DFT results

| formula | symmetry | system | measured | theory | remark | result |
|---|---|---|---|---|---|---|
| In2GaBP4 | I-42m | on the lattice of In2GaBAs4 | - | r²SCAN+SOC | - | calculated VBM–CBM gap 0.6 eV |
| Hf4CrAlN2 | P-6m2 | - | - | PBEsol | doubtful | volume per atom 15 Å³ per atom |
| CdSn2O2I2 | C2/m | - | - | DD-r²SCANH | - | calculated VBM–CBM gap 2.7 eV |
| PbZnSe2 | I-42d | - | - | PBEsol0 | - | volume per atom 26 Å³ per atom |
| Ga4NAs3 | Cm | - | - | rSCAN | - | DOS near EF (about ±0.2 eV) 0.029 states/eV per atom |
| As | Imma | - | As (R-3m): volume = 21.52 Å³/atom (299 K, diffraction) | HSE06+D3(BJ) | - | volume per atom 20 Å³ per atom |
| FeSi5 | I4/mcm | -3% biaxial strain in the (001) plane | - | HSE06 | - | volume per atom 12 Å³ per atom |
| Mn2CuC | R-3m | on the lattice of Mn2ZnC | - | PBEsol | - | DOS near EF (about ±0.2 eV) 0.668 states/eV per atom; average electron speed at the Fermi level 2.833 10⁵ m/s; spin polarization P close to the Fermi level -8.64 %; largest local magnetic moment (spin contribution) 2.247 μB |
| K4HF3 | Pm-3m | - | - | r²SCAN | - | hole effective mass mh* harmonically averaged over directions 1.287 m_e |
| Ga6AlP6Sb | R3m | - | - | PET-MAD-S 1.6 (machine-learned potential) | - | volume per atom 21 Å³ per atom |
| TiMnS8 | P422 | - | - | r²SCAN | - | formation energy -0.4 eV/atom |
| Hf2Zr2S7Se | P3m1 | +2% uniaxial strain along [0001], other dimensions held | - | r²SCAN+D3(BJ) | - | conduction-band effective mass 0.69 m_e |
| C4H7BrClNS2 | Cc | - | - | PBEsol | doubtful | conduction-band effective mass 4.45 m_e |
| Li3MgRu4Zn4 | Cm | - | - | PBEsol | - | wavenumber of the lowest-lying optical phonon at the Brillouin zone centre (negative if imaginary) 47.13 1/cm |
| Y2RePt3Si4 | P-4m2 | - | - | HISS | - | DOS near EF (about ±0.2 eV) 0.252 states/eV per atom |
| BaZrS4 | C2/c | on the lattice of BaTiS4 | - | r²SCAN | doubtful | conduction-band effective mass 1.54 m_e |